Simulation summary

## D022 TaNi3
PBEsol results
single-crystal elastic constant C13: 186.7 GPa
single-crystal elastic constant C33: 358.9 GPa
single-crystal elastic constant C44: 134.7 GPa
intraband plasma frequency ωp (isotropic average): 4.283 eV
ab-plane unscreened plasma frequency: 4.492 eV
ħω_p,c: 3.833 eV

## MgCdGe2O6 in No. 146
LDA results
cell volume per atom: 10 Å³ per atom

## indium gallium aluminum arsenide InGa2AlAs4 in No. 111
PBEsol results
mass per unit volume: 5.012 g/cc
avg. NN distance rNN: 2.485 Å
length of lattice vector a: 5.767 Å
c: 5.787 Å
mean distance d_avg of the 4 nearest atoms from the As site: 2.501 Å

## cubic antiperovskite K3OI, at 2 GPa
PBEsol results
cell volume per atom: 27 Å³ per atom
measured: K3OI (Pm-3m) at ambient pressure: volume 29.49 Å³/atom (diffraction)

## ScInGaN3 in P3m1
PET-MAD-S 1.6 (machine-learned potential) results
cell volume per atom: 11 Å³ per atom

## hafnium molybdenum tungsten carbide HfMoWC2 in No. 160
PBE results
DOS near EF (about ±0.2 eV): 0.650 states/eV per atom

## scandium indium nitride ScInN2 in No. 166
PBEsol results
directionally averaged hole effective mass (harmonic mean): 0.400 m_e
shear modulus (VRH average): 110.1 GPa
VRH Young's modulus: 278.3 GPa
single-crystal elastic constant C11: 386.9 GPa
single-crystal elastic constant C12: 114.7 GPa

## GaIn2 intermetallic in No. 225
r²SCAN results
formation energy: 0.0 eV atom⁻¹

## vanadium niobium carbide VNbC in No. 156
PET-OMAD-S (machine-learned potential) results
softest optical mode frequency at q = 0 (negative if unstable): 190.5 cm^-1

## NaNbS2 in P63/mmc, -1.5% uniaxial strain along [0001]
PBEsol results
softest optical mode frequency at q = 0 (negative if unstable): 55.98 cm^-1
average lattice thermal conductivity at room temperature: 14.74 W/m-K
300 K lattice thermal conductivity (LTC) transverse to the c axis: 19.45 W/m-K
c-axis phonon thermal conductivity κph at room temperature: 5.318 W/m-K
direction-averaged lattice contribution to the thermal conductivity at room temperature with every element isotopically pure: 14.82 W/m-K

## palladium ruthenium germanide PdRuGe in No. 216
PET-OMat-S (machine-learned potential) results
bulk modulus B: 171 GPa

## alpha-Sn in No. 227, +0.5% biaxial strain in the (001) plane
PBE results
DOS near EF (about ±0.2 eV): 0.062 states/eV per atom
strain energy per atom: 0.326 meV/atom
average in-plane normal stress (+ tensile, − compressive): 0.257 GPa

## MgCNi3 in Pm-3m, -3% biaxial strain in the (001) plane, other dimensions held
PBEsol results
ρ × λ parallel to the c axis: 10.24 10⁻¹⁶ Ω m²
strain energy per atom: 30.65 meV/atom
average in-plane normal stress (+ tensile, − compressive): -16.63 GPa

## Cd2SSe in No. 115, -2.4% biaxial strain in the (001) plane
Stillinger-Weber (force field) results
cell volume per atom: 25 Å³ per atom

## HfNbCN in No. 156
PBEsol results
ΘD (elastic): 572.4 K

## titanium niobium carbide TiNbC in No. 156
PBEsol results
length of lattice vector a: 3.057 Å
c: 4.896 Å
mass per unit volume: 6.401 g/cc
avg. NN distance rNN: 2.134 Å